formula & space group & system & theory & volume [Å³ per atom] & expt. \\
\hline
Sn$_{3}$Sb$_{2}$Se$_{6}$ & P-31m & - & MACE-MPA-0 (machine-learned potential) & 29.4 & - \\
ZnWSe4 & P2/c & - & PET-OMAD-S (machine-learned potential) & 21.8 & - \\
Hf4GaO8 & F-43m & -0.5% biaxial strain in the (001) plane & DFT (PBEsol) & 14.8 & - \\
Bi$_{2}$HgAgSr$_{2}$ & P3m1 & - & DFT (r2SCAN) & 31.7 & - \\
A15 AuTa$_{3}$ & - & (111)-plane biaxial strain: -3% & EAM (force field) & 18.5 & unstrained AuTa3 (Pm-3n): volume 17.78 Å³/atom (diffraction) \\
Ba3Sr3Ir3Al2Ga & Cm & -0.8% uniaxial strain along [010] & MACE-MPA-0 (machine-learned potential) & 35.3 & - \\
4H-ZnS & P63mc & +2% uniaxial strain along [0001] & Stillinger-Weber (force field) & 19.9 & unstrained ZnS (4-layer polytype, P63mc): volume 19.81 Å³/atom (diffraction) \\
gamma′-AlPt$_{3}$ & - & (110)-plane biaxial strain: +1.6% & DFT (LDA) & 14.6 & - \\
LaZnGa & P63/mmc & - & DFT (r2SCAN) & 23.5 & - \\
In3S4 & P-43m & - & DFT (r2SCAN) & 27.9 & In3S4 (Fd-3m): volume 22.02 Å³/atom (diffraction) \\
HfNbSe3Te & Pm & - & rVV10 & 25.3 & - \\
scheelite-type yttrium orthovanadate & I4$_{1}$/a & uniaxial strain ε = -3% along [001] & hybrid DFT (HSE06) & 11.6 & unstrained YVO4 (I41/amd): volume 13.28 Å³/atom (diffraction) \\